Computed values

CsCl-type LiAg in Pm-3m by PBE+D3 => near-Fermi-level density of states (DOS, window half-width ≈ 0.2 eV) 0.287 states/eV per atom
Pt2Si in I4/mmm, at 6 GPa by r2SCAN => near-Fermi-level density of states (DOS, window half-width ≈ 0.2 eV) 0.234 states/eV per atom, Fermi-surface average of vF 11.11 10⁵ m/s
Sc₂GaN₃ in I4/mmm by PBEsol => cell volume per atom 11 Å³/atom
rutile germanium dioxide in P4₂/mnm, +1% biaxial strain in the (001) plane, other dimensions held by PBEsol => energy relative to the unstrained structure 2.366 meV atom⁻¹, direction-averaged in-plane stress σip (positive for tension) 4.281 GPa
diruthenium phosphide in Fm3̄m by PBE => cell volume per atom 14 Å³/atom; vs experiment: Ru2P (Pnma): volume = 13.09 Å³/atom (diffraction)
chalcopyrite copper aluminum diselenide by PBEsol => bulk modulus 73 GPa; vs experiment: bulk modulus = 84 GPa (chalcopyrite)
CaTl₃ in Pm3̄m, on the lattice of LaTl3 by PBEsol => theoretical band-gap energy 0.0 eV; vs experiment: unstrained CaTl3 (Pm-3m): band gap = 0 eV (a metal, no gap)
niningerite (magnesium sulfide), -3% uniaxial strain along [110] by PBE => cell volume per atom 18 Å³/atom; vs experiment: unstrained MgS (Fm-3m): volume = 17.61 Å³/atom (diffraction)
antifluorite magnesium silicide, -0.75% biaxial strain in the (001) plane by SevenNet-l3i5 (machine-learned potential) => energy relative to the unstrained structure 0.722 meV atom⁻¹, direction-averaged in-plane stress σip (positive for tension) -0.725 GPa
NbIr₃ in Pm3̄m by PBEsol (remark: without LO-TO splitting) => maximum zone-center phonon frequency (no LO-TO splitting) 173 cm⁻¹
cesium hexachlorotitanate in Fm3̄m, +1.6% biaxial strain in the (001) plane by PBE0 => theoretical smallest direct gap 4.344 eV
Ta₂MoN₃ in P6̄m2 by PBEsol => elastic stiffness coefficient c33 760.0 GPa, elastic stiffness coefficient c44 170.8 GPa, isotropically averaged Drude plasma energy 3.993 eV, in-plane Drude plasma frequency 4.339 eV, bare c-axis plasma frequency ωp,c 3.190 eV, directionally averaged resistivity–mean free path product 12.15 10⁻¹⁶ Ω m²